According to mBEEF, BeSTeZn (space group R3m) ([0001] axis strained uniaxially by +0.8%) has a calculated VBM–CBM gap of 1.4 eV.
At the PBEsol+SOC level, CsKSe (space group P4_2/mmc) (at the lattice parameters of CsRbSe) shows a calculated VBM–CBM gap of 1.5 eV.
According to WC, AuMg3Zn2 (space group P4/mmm) has a calculated VBM–CBM gap of 0.0 eV.
According to RS-DDH, NbO6ScSr2 (space group Fm-3m) (at the lattice parameters of Ba2ScNbO6) has a calculated VBM–CBM gap of 4.7 eV.
According to HISS+SOC, Ge4SiC3 (space group P3m1) has a calculated VBM–CBM gap of 0.0 eV.
At the HSE06 level, AuGeLa2 (space group Amm2) shows a calculated VBM–CBM gap of 0.0 eV.
At the rev-vdW-DF2 level, hafnium diselenide (space group R-3m) shows a calculated VBM–CBM gap of 0.4 eV. Experiment gives HfSe2 (phase not stated) a band gap of 1.13 eV (indirect, bulk).
At the PBEsol level, BiLu2O6Sb (space group R3) ((0001) in-plane biaxial strain of +0.5%) shows a calculated VBM–CBM gap of 2.8 eV.
According to HSE06, Sc2ZnAl (space group P4/mmm) has a calculated VBM–CBM gap of 0.0 eV.
According to PBEsol, rock-salt lead selenide (space group Fm-3m) (2 GPa) (remark: doubtful: the gap is so narrow that the bands may be crossed or inverted) has a calculated VBM–CBM gap of 0.0 eV. When PbSe (Fm-3m) at ambient pressure is measured, the band gap is 0.27 eV (powder, diffuse reflectance).
According to optB86b-vdW, AsIn4Sb3 (space group Amm2) has a calculated VBM–CBM gap of 0.0 eV.
At the HSE06 level, Pb8S3Se4Te (space group R3m) shows a calculated VBM–CBM gap of 0.8 eV.
At the PBEsol level, CrFeTa2 (space group Fm-3m) shows a calculated VBM–CBM gap of 0.0 eV.
At the r²SCAN level, RhNiIn2 (space group P4/mmm) shows a calculated VBM–CBM gap of 0.0 eV.
According to PBEsol, chalcopyrite copper indium telluride ([100] axis strained uniaxially by -2%) has a calculated VBM–CBM gap of 0.0 eV. Measurements on unstrained CuInTe2 (chalcopyrite, I-42d) find a band gap of 0.95 eV (298 K).
At the HLE17 level, CaMgO2 (space group Pmmn) shows a calculated VBM–CBM gap of 5.3 eV.